## MnP-type cobalt monoarsenide, +3% (001) biaxial strain, out-of-plane dimension fixed
PW91 results
electronic density of states near the Fermi level (within about 0.2 eV): 0.606 states/eV per atom
spin polarization near E_F: 16.33 %
maximum local spin moment: 0.279 Bohr magnetons

## LaAgLi (space group P6̄m2)
PET-OMat-S (machine-learned potential) results
remark: without LO-TO splitting
highest Γ-point phonon frequency: 324 cm-1

## cubic dipotassium hexabromorhenate (space group Fm3̄m)
GGA-PBE results
remark: not the ground state
cell volume per atom: 33.5 Å³/atom
expt.: volume = 31.65 Å³/atom (diffraction)

## MnPd (space group R3̄m)
GGA-PBE results
remark: not the ground state
cell volume per atom: 15.2 Å³/atom
expt.: MnPd (P4/mmm): volume = 14.84 Å³/atom (diffraction)